First-principles data

Task: estimate the PBEsol result for In$_2$Ga$_4$NP$_4$As (No. 1) (+0.5% biaxial strain in the (100) plane).
Answer: elastic strain energy 0.466 meV/atom and mean in-plane normal stress in the tension-positive convention 0.731 GPa

Q: What does MN15-L give for NiSn4 (I4/mmm) (+2.4% biaxial strain in the (001) plane)?
A: The theoretical band gap E$_g$ is 0.00 eV.

Task: estimate the PBEsol result for Ba2ErTaO6 (Fm-3m).
Answer: D(E) averaged from about 0.2 eV below to about 0.2 eV above E$_F$ 1.041 states/eV per atom, spin polarization near the Fermi level -100 % and highest spin magnetic moment among all atomic sites 2.846 μ_B

Task: estimate the PBEsol result for LaPdZnGe$_2$ (No. 119).
Answer: ρλ figure of merit for basal-plane transport 20.68 10⁻¹⁶ Ω m², c-axis resistivity scaling figure of merit (ρ$_{0λ}$) 23.34 10⁻¹⁶ Ω m², ν$_{VRH}$ 0.304, speed of sound (longitudinal, polycrystalline) 4.563 km/s, v$_t$ (polycrystal) 2.421 km/s and Debye temperature from elastic constants 302.9 K

Task: estimate the PET-OMat-S (machine-learned potential) result for VNb2 (P-3m1).
Answer: frequency of the lowest Γ-point optical mode (negative values denote imaginary frequencies) 139.3 cm^-1

Task: estimate the PBEsol+D3(BJ) result for MgCuP (F-43m).
Answer: theoretical lowest direct band-gap energy E$_{dir}$ 0.971 eV

Q: What does PET-OMAD-S (machine-learned potential) give for CaYIr$_3$Rh (No. 160)?
A: The bulk elastic modulus is 175 GPa.

Q: What does WC give for Ta$_2$CrMn$_2$Co (No. 12) (remark: doubtful: it includes the strain energy of another functional's geometry)?
A: The alloy formation enthalpy from the R$\bar{3}$m parent compounds Ta$_2$CrMn$_3$ and Ta$_2$CrCo$_3$ is -6.003 meV/atom.

Task: estimate the WC result for Mn$_2$CoGa (No. 216) (+2.4% biaxial strain in the (111) plane, other dimensions held).
Answer: D(E) averaged from about 0.2 eV below to about 0.2 eV above E$_F$ 1.068 states/eV per atom, mean Fermi speed 2.229 10⁵ m/s, spin polarization near the Fermi level -39.65 % and highest spin magnetic moment among all atomic sites 3.148 μ_B

Task: estimate the PET-OMAD-S (machine-learned potential) result for α-B (at 2.5 GPa).
Answer: atomic volume 7.1 Å³/atom
Measurements on B (R-3m) at ambient pressure find a volume of 7.32 Å³/atom (diffraction).

Q: What does PET-OMat-S (machine-learned potential) give for W$_2$B$_3$ (No. 44)?
A: The bulk elastic modulus is 322 GPa.

Task: estimate the HSE06+BSE result for alpha-BaHfP$_2$O$_8$ (+1.5% uniaxial strain along [001]).
Answer: binding energy E$_b$ of the lowest-energy direct exciton 1.353 eV, E$_{opt}$ (first bright exciton) 5.657 eV and n at 589 nm including e–h interaction 1.774